PBE predicts that ZrSn3O8 (space group P2) has a theoretical band gap of 2.10 eV.
PBEsol predicts that LaAlO3 (space group Imma, no. 74) (at 3 GPa) (remark: doubtful) has a directionally averaged hole effective mass (harmonic mean) of 1.536 mₑ.
PBEsol gives GeSc2Te4 (space group I-4m2, no. 119) an atomic volume of 28.0 Å³ per atom.
r2SCAN gives cubic Ag2O an atomic volume of 17.9 Å³ per atom. As measured, Ag2O (Pn-3m) has a volume of 17.50 Å³/atom (diffraction).
PET-MAD-S 1.6 (machine-learned potential) predicts that SrAgSeCl (space group P4/nmm, no. 129) has a c44 of 18.65 GPa, a polycrystalline Poisson's ratio ν (Hill average) of 0.302, a longitudinal wave speed c_L in a polycrystal of 3.578 km s⁻¹, a polycrystalline transverse sound velocity of 1.904 km s⁻¹ and a Debye temperature Θ_D from the average sound velocity of 218.1 K.
HSE06+D3(BJ) predicts that Sr2TiSnO6 (space group Fm-3m, no. 225) has a theoretical lowest direct band-gap energy E_dir of 4.900 eV.
PBE+D3(BJ) gives SnSi4C5 (space group R3m) (-0.75% biaxial strain in the (10-10) plane) a theoretical lowest direct band-gap energy E_dir of 2.454 eV.
r2SCAN predicts that Ba2LaCu3O7 (space group Pmmm) has an a-axis length of 3.881 angstrom, a cell parameter along the b axis of 3.926 angstrom, a length of lattice vector c of 11.76 angstrom, a density ρ of 6.638 g/cm^3, a ⟨d_NN⟩ of 2.105 angstrom and a shortest O nearest-neighbour distance of 1.854 angstrom. As measured, it has a = 3.923, c = 11.782 Å (La-123 structure, X-ray diffraction, on the paper's own axes).